Computed values

Within DFT (PBEsol), a neutral Ta antisite on the Si site in langasite-type Ba3Fe3Si2TaO14 (46-atom cell, from the pure elements) (remark: not the ground state) is found to have a formation energy of 0.64 eV. Within DFT (r2SCAN), Cd substituting for Ga (site 2 of 2) in AgGa2Se4 [I-4] (1 in 10) is found to have a N(E) within ~0.4 eV of E_F of 0.636 states/eV per atom. Within DFT (PBEsol), orthorhombic FeCo3Ge [Cmcm] is found to have a N(E) within ~0.2 eV of E_F of 0.705 states/eV per atom, a spin polarization near the Fermi level of -33.82 % and a highest spin moment of any atom of 2.687 μB. A (100) slab of tetragonal Ba7GaBi2O2 [I4/mmm] (7.9 Å film) was studied in DFT (r2SCAN), where its N(E) within ~0.2 eV of E_F equals 0.734 states/eV per atom. Within hybrid DFT (HSE06), triclinic Fe9Al7In5 [P1] is found to have a net spin moment of 1.03 Bohr magnetons per atom. In8SeS7 [R3m] was studied in r2SCAN+D3(BJ), where its harmonic average of the effective mass of holes over crystal directions equals 0.329 m0 and its energy relative to the composition-weighted average of InS and InSe in their R-3m forms equals 1.680 meV/atom. Within DFT (LDA), Ni-site Mn (site 2 of 4) in monoclinic Sc3Ni7P4 [C2/m] (1 in 14) (remark: doubtful: it includes the strain energy of another functional's geometry) is found to have a ΔE_sub of 0.75 eV. Within hybrid DFT (HSE06), P-site Te in tetragonal Cu5AlP [P4/mmm] (1 in 4) is found to have a N(E) within ~0.4 eV of E_F of 0.223 states/eV per atom. Within SevenNet-l3i5 (machine-learned potential), neutral F in an interstitial position in tetragonal Hg2Zn2Se3Te [P-4m2] (32-atom cell, from the pure elements) is found to have a formation energy of -2.03 eV. A (0001) slab of trigonal Ti6Ta2Mo [P-3] (8.4 Å film) was studied in hybrid DFT (HSE06), where its calculated band gap E_g equals 0.00 eV. monoclinic SrAs3 [C2/m] was studied in MACE-MPA-0 (machine-learned potential), where its atomic volume equals 25.5 Å³ per atom. Ta-site Ni in wolframite-type InTaO4 (1 in 4) was studied in GAM, where its net spin magnetisation per cell equals 1 μB and its highest spin moment of any atom equals 0.340 μB. Within DFT (PBEsol), a thin (010)-oriented layer of Ni2GaP (about 8 Å thick (on the ordered crystal's own axes), with As for the outermost P) is found to have a N(E) within ~0.2 eV of E_F of 0.513 states/eV per atom. Hf substituting for Nb in TaNb2Mo5 [I4/mmm] (1 in 8) was studied in r2SCAN+SOC, where its N(E) within ~0.4 eV of E_F equals 0.589 states/eV per atom. Within DSH, a neutral Zn vacancy (site 1 of 4) in rhombohedral ZnO [R3m] (32-atom cell) is found to have a calculated gap between the highest occupied and lowest unoccupied levels of 1.655 eV, a net spin magnetisation per cell of 2 μB and a highest spin moment of any atom of 0.646 μB. monoclinic HfZrTaSe6 [Cm] was studied in r2SCAN+rVV10, where its atomic volume equals 24.2 Å³ per atom. Experimentally, Cs2S (Pnma) has a volume of 39.93 Å³/atom (diffraction). Within DFT (r2SCAN), orthorhombic Cs2S [Pnma] is found to have an atomic volume of 40.7 Å³ per atom. tetragonal MgZr2Rh [P4mm] was studied in EV93, where its N(E) within ~0.4 eV of E_F equals 0.593 states/eV per atom. A neutral Y vacancy (site 2 of 2) in CaY2HfP4 [P2/m] (32-atom cell) was studied in DFT (PBEsol), where its N(E) within ~0.4 eV of E_F equals 0.376 states/eV per atom. The (101) surface of Nb3Si2 [P4/mbm] (10.8 Å film) was studied in DFT (r2SCAN), where its workfunction equals 3.80 eV. Within PET-OMat-S (machine-learned potential), a (001) slab of monoclinic Y3Cu4Si2 [C2/m] (7.7 Å film) is found to have a surface energy σ of 1.12 J m⁻². In the lab, bulk LiC6 (P6/mmm) shows a band gap of 0 eV (a metal, no gap). A (10-10) slab of hexagonal LiC6 [P6/mmm] (7.5 Å film) was studied in DFT (LDA), where its calculated band gap E_g equals 0.00 eV. Within DFT (LDA), a (110) slab of monoclinic Ca2Pd2Au3 [C2/m] (12.0 Å film) (remark: doubtful: it includes the strain energy of another functional's geometry) is found to have a surface energy σ of 1.50 J m⁻². Within DFT (r2SCAN), a (101) slab of tetragonal PdAuIn4 [P4/mmm] (7.4 Å film) is found to have a workfunction of 4.17 eV.